We ran PBE on LaO7ScSi2 [C2] (in the LuScSi2O7 lattice) and found that its calculated band gap Eg is 4.97 eV.
When matlockite-type BiBrO is calculated with PBE+D3, the calculated lowest direct bandgap is 2.370 eV. Experimentally, BiBrO (P4/nmm) has a smallest direct gap of 3.0 eV (293 K, optical absorption).
When BiSbTe3 [R3m] is calculated with r2SCAN+D4, the ΔHf is -0.20 eV/atom.
When InGa4P3As2 [R3m] (+2% biaxial strain in the (10-10) plane) is calculated with PBEsol, the lattice parameter c is 49.67 Å, the mass density is 4.644 g/cm^3, the average nearest-neighbour interatomic distance is 2.411 Å, the shortest P–neighbor distance in the first coordination shell is 2.375 Å, the longest P bond length in the first coordination shell is 2.507 Å and the lattice strain perpendicular to the (10-10) planes is -1.198 %.
When C3Ge3Si5Sn [P3m1] is calculated with PET-OMat-S (machine-learned potential), the V/N is 16.7 Å³ per atom.
We ran PBEsol on AsGa3PSb [Imm2] (remark: without LO-TO splitting) and found that its maximum zone-center phonon frequency (no LO-TO splitting) is 332 1/cm.
We ran PW91 on bcc Bi and found that its density of electronic states g(E) within roughly 0.4 eV on either side of the Fermi level is 0.681 states/eV per atom.
When Mg3ZnN [Pm-3m] is calculated with BLYP, the V/N is 16.1 Å³ per atom.
When Ge2N4Sn [P2_1/m] is calculated with PET-MAD-S 1.6 (machine-learned potential), the GH is 58.86 GPa and the Young's modulus E in the Hill approximation is 157.4 GPa.
We ran revPBE+D3(BJ) on a 2D slab of GaS (uniaxially strained in-plane by +1.6%, normal to a shortest lattice vector) and found that its wavenumber of the lowest-lying optical phonon at the Brillouin zone centre (negative if imaginary) is 66.12 1/cm.
When AlO4Ta [C2/m] ((001) plane strained biaxially by -2%) is calculated with PBE, the calculated lowest direct bandgap is 4.427 eV.
We ran PBE on CdHg5Te6 [C2] ((001) plane strained biaxially by +1%) and found that its a is 22.21 Å, its b-axis length is 4.883 Å, its lattice parameter c is 7.932 Å, its mass density is 7.630 g/cm^3, its average nearest-neighbour interatomic distance is 2.748 Å and its shortest Cd–neighbor distance in the first coordination shell is 2.840 Å.
We ran PET-OMat-S+D3(BJ) (machine-learned potential) on MgZnO2 [Cm] and found that its V/N is 12.0 Å³ per atom.
When BrMnN [P-6m2] (at 4 GPa) is calculated with rVV10 (remark: not the ground state), the maximum atom-resolved spin moment is 4.269 μB.
We ran r2SCAN+rVV10 on FeMgO3 [R-3] (+4.5% equibiaxial strain in (0001), other strain components zero) and found that its net spin moment is 0.55 μ_B/atom.
When O6Sn5Zn [Pmm2] (-2% strain applied along the [010] axis) is calculated with r2SCAN+D3(BJ), the V/N is 17.1 Å³ per atom.
When L12 Al3Sc [Pm-3m] ((001) plane strained biaxially by -0.75%) is calculated with PBE, the density of electronic states g(E) within roughly 0.2 eV on either side of the Fermi level is 0.324 states/eV per atom, the ⟨vF⟩ is 7.223 10⁵ m/s, the energy difference ΔE with respect to the unstrained lattice is 1.242 meV per atom and the average in-plane normal stress (+ tensile, − compressive) is -1.543 GPa.
When Al2As2B3P3 [Imm2] is calculated with PET-MAD-S 1.6 (machine-learned potential), the V/N is 15.7 Å³ per atom.
We ran HSE06@PBE on InO6Sr2Ta [C2/m] ((100) plane strained biaxially by +1%) and found that its calculated lowest direct bandgap is 5.524 eV. In experiments on unstrained InO6Sr2Ta (P21/c), the band gap is 3.84 eV (powder, diffuse reflectance).
We ran HSE06 on a 2D slab of Sc2SeTe2 and found that its calculated lowest direct bandgap is 2.042 eV.
We ran PBEsol on B2 RuTa [Pm-3m] and found that its density of electronic states g(E) within roughly 0.2 eV on either side of the Fermi level is 1.535 states/eV per atom and its ⟨vF⟩ is 3.480 10⁵ m/s.
We ran MACE-MPA-0 (machine-learned potential) on SnZrO3 [P4mm] and found that its V/N is 15.2 Å³ per atom.
When wurtzite AlSb is calculated with LDA, the mass density is 4.345 g/cm^3, the average nearest-neighbour interatomic distance is 2.640 Å, the a is 4.303 Å, the lattice parameter c is 7.090 Å and the mean distance between the antimony site and the 4 closest atoms is 2.643 Å. In experiments on AlSb (F-43m), the density is 4.28 g/cm³.
We ran PET-OMat-S (machine-learned potential) on HfN [Fm-3m] (in the TiN lattice) and found that its GH is 193.8 GPa, its Young's modulus E in the Hill approximation is 525.6 GPa, its elastic stiffness c11 is 1295 GPa, its elastic stiffness c12 is 266.8 GPa, its elastic stiffness c44 is 86.75 GPa and its Voigt-Reuss-Hill Poisson ratio ν_VRH is 0.356. Measurements on unstrained HfN (cubic, Fm-3m) find a shear modulus of 202 GPa and a Poisson's ratio of 0.25. Measurements on unstrained HfN (rock salt, Fm-3m) find a Young's modulus of 498 GPa (orientation average from single-crystal elastic constants).
When O2Sn [Fd-3m] is calculated with PET-OMAD-S+D3(BJ) (machine-learned potential), the V/N is 28.5 Å³ per atom. In experiments on O2Sn (P42/mnm), the volume is 11.92 Å³/atom (diffraction).
We ran PBEsol on Al2InO6Y [P-3m1] and found that its wavenumber of the lowest-lying optical phonon at the Brillouin zone centre (negative if imaginary) is 99.65 1/cm, its mean clamped-ion dielectric constant is 3.942, its n∞ (orientational average) is 1.985 and its ne − no is -0.052.
When Br3CsPb [I4/mcm] is calculated with HSE06@PBE, the calculated lowest direct bandgap is 2.272 eV.
We ran GFN1-xTB (tight binding) on a 2D slab of NbSe2 (+3% uniaxial strain along the shortest lattice vector, other dimensions fixed) and found that its density of electronic states g(E) within roughly 0.2 eV on either side of the Fermi level is 1.222 states/eV per atom, its energy difference ΔE with respect to the unstrained lattice is 1.992 meV per atom and its uniaxial membrane stress (negative in compression) is 0.805 N/m.
We ran PBEsol on O5SbTa [I4mm] and found that its CBM effective mass is 0.98 m₀.
We ran MACE-MPA-0 (machine-learned potential) on LaYLuScO6 [R3] and found that its V/N is 16.0 Å³ per atom.
When a 2D slab of CrSiTe3 (under an in-plane biaxial strain of +3%) is calculated with PBE, the maximum atom-resolved spin moment is 3.116 μB, the energy difference ΔE with respect to the unstrained lattice is 15.86 meV per atom and the mean in-plane 2D stress (positive = tensile) is 1.994 N/m.
When HfO4Sn [P-4m2] is calculated with HSEsol, the calculated lowest direct bandgap is 3.234 eV.